Calculated properties

- monoclinic C2H3AgClN [P2_1/m], at p = 3 GPa: PET-OMat-S+D3(BJ) (machine-learned potential) volume 11.5 Å³ per atom
- trigonal In2NAs [P3m1]: r2SCAN volume 21.5 Å³ per atom
- tetragonal LaAgMo2O8 [I-4]: r2SCAN volume 13.9 Å³ per atom
- tetragonal Fe2AlSi [P4/mmm]: HSE06 volume 10.6 Å³ per atom
- tetragonal MgIn8 [I4/mmm]: LDA volume 24.4 Å³ per atom
- monoclinic K2SnZn2Te4 [C2/m]: r2SCAN volume 33.1 Å³ per atom
- orthorhombic ordered Sc0.5Al0.5N [Pmmn], under uniaxial strain of +3% in the [100] direction: rSCAN volume 10.1 Å³ per atom
- CuAu-ordered CuAlSe2 [P-4m2], under uniaxial strain of -1.6% in the [110] direction: vdW-DF-cx volume 21.3 Å³ per atom [experiment: unstrained CuAlSe2 (I-42d): volume 21.54 Å³/atom (diffraction)]
- trigonal CaSn2Te3 [P-3m1]: r2SCAN+SOC volume 32.8 Å³ per atom
- cubic V3Mo [Fm-3m]: rSCAN volume 13.8 Å³ per atom
- tetragonal Zn2SnSe4 [P-42m]: PBEsol+U volume 24.6 Å³ per atom
- 1T-PdSe2: r2SCAN volume 20.5 Å³ per atom [experiment: PdSe2 (Pbca): volume 21.20 Å³/atom (diffraction)]
- orthorhombic CSi9 [Imm2]: PET-OMAD-S (machine-learned potential) volume 17.6 Å³ per atom
- rhombohedral AgAlF6 [R-3]: r2SCAN volume 11.8 Å³ per atom
- rhombohedral Y2Ga2AlN5 [R3m]: r2SCAN volume 13.8 Å³ per atom
- orthorhombic VCu2 [Immm]: HSE06 volume 12.1 Å³ per atom
- monoclinic Ga3AlSb2As2 [Pm]: r2SCAN volume 25.8 Å³ per atom
- trigonal ordered Mg0.5Zn0.5Te [P-31m]: r2SCAN volume 25.1 Å³ per atom
- Cu2GeS2Se [Imm2]: r2SCAN+D3(BJ)-ATM volume 19.1 Å³ per atom
- tetragonal Pd5InP [P4/mmm]: r2SCAN volume 15.5 Å³ per atom
- Ca3GaN [Pm-3m]: r2SCAN volume 22.8 Å³ per atom
- cubic Sn3InN [Pm-3m]: PBEsol volume 21.8 Å³ per atom
- BaSc2As2 [I4/mmm]: r2SCAN volume 27.1 Å³ per atom
- tetragonal BaMgO2 [P4/mmm]: MACE-MPA-0 (machine-learned potential) volume 17.3 Å³ per atom
- MgCdSe2 [I41/amd]: PBEsol volume 21.4 Å³ per atom
- rhombohedral LiRuF6 [R-3]: HSE06 volume 13.8 Å³ per atom
- chalcopyrite LiInTe2, under biaxial strain of +0.8% in the (110) plane: PET-OMat-S (machine-learned potential) volume 34.4 Å³ per atom
- Y2AgO2 [I4/mmm]: r2SCAN volume 18.2 Å³ per atom
- MnCu2SnTe3Se [Cm]: HSEsol volume 27.3 Å³ per atom
- tetragonal HfTiN2S [I4mm], under biaxial strain of -1% in the (001) plane: r2SCAN volume 18.1 Å³ per atom
- tetragonal K2CaMgAs2 [P-4m2]: PET-OMat-S (machine-learned potential) volume 30.5 Å³ per atom
- SrPdAuSiGe [C2]: LDA volume 19.0 Å³ per atom